| Formula | Symmetry | System | experiment | Functional | Result |
|---|---|---|---|---|---|
| Pd5CdAs | P4/mmm | neutral Pd antisite on the Cd site (Pd(Cd)), cell size N_atoms = 28 | - | r2SCAN | mean outward NN displacement Δr around the defect -0.033 Å; maximum host-atom displacement 0.043 Å |
| TiTaNbC3 | I4mm | - | - | PBE | density of states N(E) averaged over approximately E_F ± 0.4 eV 0.331 states/eV per atom |
| HfTiS4 | P2/m | sheet, 2 layers thick | - | SevenNet-l3i5+D3(BJ) (machine-learned potential) | cleaving energy 0.48 J m-2 |
| ilmenite-type MgSiO3(10-11) surface | - | d_slab = 11.7 Å | - | LDA | conduction band minimum below the vacuum level 2.40 eV |
| TiNbO4 | - | (100) film, thickness ≈ 10 Å, indexed as {110} in the underlying tetragonal cell, Se substituted for the outermost O | - | PBEsol | work function 5.13 eV |
| hexagonal CdTe | - | - | a = 4.57, c = 7.47 Å, density = 5.9 g/cm³ (wurtzite, 300 K) | PBE | unit-cell parameter a 4.676 Å; cell length c 7.665 Å; density ρ 5.492 g/cc; avg. NN distance r_NN 2.866 Å; minimum interatomic distance 2.866 Å |
| Fe2Co3 | I4/mmm | - | - | PBEsol | magnetic moment 2.13 μB per atom |
| hexagonal-diamond Ge | P63/mmc | - | - | HSE06 | calculated bandgap energy 0.39 eV |